Calculated properties

1. TiV2MoO6 in R3, -1.2% biaxial strain in the (11-20) plane: MS-B86bl (remark: doubtful) maximum spin magnetic moment on a single atom 2.047 μ_B
2. MgMn5SSe5 in Cm, on the lattice of Ca5MgSSe5: N12 maximum spin magnetic moment on a single atom 4.270 μ_B
3. NiWO4 in P2/c: BLYP+U (remark: not the ground state) maximum spin magnetic moment on a single atom 1.776 μ_B [experiment: ordered moment 2.25 μB (single crystal, for Ni, single-crystal neutron diffraction)]
4. K2RuClBr5 in I4mm: HSE06 maximum spin magnetic moment on a single atom 1.540 μ_B
5. NiPtBr6 in R-3: HSEsol (remark: not the ground state) maximum spin magnetic moment on a single atom 1.586 μ_B
6. SrRuTeO6 in P312, -0.8% uniaxial strain along [0001]: LDA maximum spin magnetic moment on a single atom 1.399 μ_B
7. CaVZnF6 in P312, on the lattice of SrVZnF6: r2SCAN+D3(BJ) maximum spin magnetic moment on a single atom 2.460 μ_B
8. CuF3 (copper(III) fluoride) in C2/m: LDA+U maximum spin magnetic moment on a single atom 1.080 μ_B
9. AgMn2InTe4 in I-42m, +1.5% biaxial strain in the (001) plane, other dimensions held: PBEsol+U maximum spin magnetic moment on a single atom 4.565 μ_B
10. La2GaFeO6 in R-3: HISS (remark: not the ground state) maximum spin magnetic moment on a single atom 4.210 μ_B
11. MgNiO2 in P4/mmm: r²SCAN maximum spin magnetic moment on a single atom 1.701 μ_B
12. Cs2MoF5 in P4/mmm: TPSS (remark: not the ground state) maximum spin magnetic moment on a single atom 2.566 μ_B